Calculated properties

Cd₃Mg₃SeTe₅ (#156), substitutional Al on the Mg site (site 2 of 3), 1 in every 9 substituted by DFT (r2SCAN) → a-axis length 4.564 angstrom, unit cell dimension c 22.20 angstrom, mean dopant–neighbour distance over the 4 closest atoms 2.731 angstrom, relative variation of the volume per atom 0.110 %
GaGeSbTe₄, nanosheet by DFT-PBEsol → a-axis length 4.088 angstrom, thickness excluding van der Waals radii 10.54 angstrom
AlBi₂FeO₆ (#146) by DFT-PBE → a-axis length 5.540 angstrom, unit cell dimension c 13.85 angstrom
AlGa₂N₃ (#156), substitutional P on the N site (site 3 of 6), 1 in every 18 substituted by DFT-PBE → a-axis length 3.229 angstrom, unit cell dimension c 15.73 angstrom, mean dopant–neighbour distance over the 4 closest atoms 2.251 angstrom, relative variation of the volume per atom 4.017 %
MoSeTe₃W (#156) by rev-vdW-DF2 → a-axis length 3.478 angstrom, unit cell dimension c 13.82 angstrom
IrLaP (#109) by DFT-PBEsol → a-axis length 4.118 angstrom, unit cell dimension c 14.21 angstrom; vs measured: a = 4.149, c = 14.278 Å (X-ray diffraction)
spinel MgRh2O4 (Fd-3m) by DFT-PBE → a-axis length 8.622 angstrom, density ρ 6.096 g/cm^3, average nearest-neighbour interatomic distance 2.036 angstrom, mean bond length at the Mg site for 4-fold coordination 2.022 angstrom; vs measured: a = 8.51 Å (spinel)
CoMnNiPd (#47), substitutional Zn on the Ni site, Zn doping level: 12.5% by DFT-PBE → a-axis length 3.676 angstrom, lattice constant b 3.713 angstrom, unit cell dimension c 3.752 angstrom, mean dopant–neighbour distance over the 12 closest atoms 2.655 angstrom, relative variation of the volume per atom 0.788 %
Al₂CoRu (#225) by DFT-PBEsol → a-axis length 5.813 angstrom, density ρ 7.236 g/cm^3, average nearest-neighbour interatomic distance 2.517 angstrom, smallest interatomic separation 2.517 angstrom
β-GaS (P63/mmc), under +1% of biaxial strain in the (0001) plane by PBE+D3(BJ) → a-axis length 3.642 angstrom, unit cell dimension c 15.40 angstrom; vs measured: unstrained GaS (P63/mmc): a = 3.585, c = 15.5 Å (diffraction)
CHf₃N₃Ti (#160), substitutional B on the N site (site 1 of 3), B doping level: 16.7% by DFT-PBE → a-axis length 3.211 angstrom, unit cell dimension c 31.32 angstrom, mean dopant–neighbour distance over the 6 closest atoms 2.283 angstrom, relative variation of the volume per atom 2.312 %
MgO₂Zn (#8), substitutional In on the Zn site (site 2 of 3), 1 in every 9 substituted by DFT-PBEsol → a-axis length 10.79 angstrom, lattice constant b 3.263 angstrom, unit cell dimension c 9.147 angstrom, mean dopant–neighbour distance over the 4 closest atoms 2.106 angstrom, relative variation of the volume per atom 2.434 %